- Hf₃SiO₈ (P2/m, No. 10), pressure: 4 GPa: PBEsol cell length a 4.619 Å, lattice parameter b 3.104 Å, c 9.316 Å, crystal density 8.602 g/cm^3, average nearest-neighbour interatomic distance 1.941 Å, shortest O–X distance (X in the first shell) 1.714 Å
- TiPdGe (P6̄2m, No. 189), biaxial ε_∥ = -1%, (0001) plane: PBE mean atomic volume 15.7 Å³ per atom; vs expt.: unstrained TiPdGe (P-62m): volume = 15.52 Å³/atom (293 K, diffraction)
- Pb₂ZrTiO₆ (PZT 50/50) (P4/mmm, No. 123): BLYP mean atomic volume 14.2 Å³ per atom
- SnSiO₄ (P2, No. 3), biaxial ε_∥ = +2.4%, (100) plane: HSE06@PBE computed direct gap E_g,dir 3.974 eV